Ta₃CoB₅ (space group P6̄2c) was studied in DFT (r2SCAN), where its average volume per atom equals 9.8 Å^3/atom.
Ni₉AlGe₂ (space group P4/mmm) was studied in DFT (r2SCAN), where its average volume per atom equals 11.0 Å^3/atom.
Y₂Nb₃Si₄ (space group Pnma) was studied in DFT (r2SCAN), where its average volume per atom equals 18.1 Å^3/atom.
MnFeN₂ (space group P3̄m1) was studied in DFT (r2SCAN), where its average volume per atom equals 8.8 Å^3/atom.
Within DFT (r2SCAN), rhombohedral BaTiO₃ is found to have an average volume per atom of 13.0 Å^3/atom. As measured, it has a volume of 12.84 Å³/atom (diffraction).
PbTi₃O₇ (space group P2₁/m) was studied in DFT (r2SCAN), where its average volume per atom equals 12.2 Å^3/atom.
Pt5InTe2 (space group I4/mmm) was studied in DFT (r2SCAN), where its average volume per atom equals 20.9 Å^3/atom.
Pt₃Ge₂ (space group Cmcm) was studied in DFT (r2SCAN), where its average volume per atom equals 16.2 Å^3/atom. When Pt3Ge2 (Pnma) is measured, the volume is 15.83 Å³/atom (diffraction).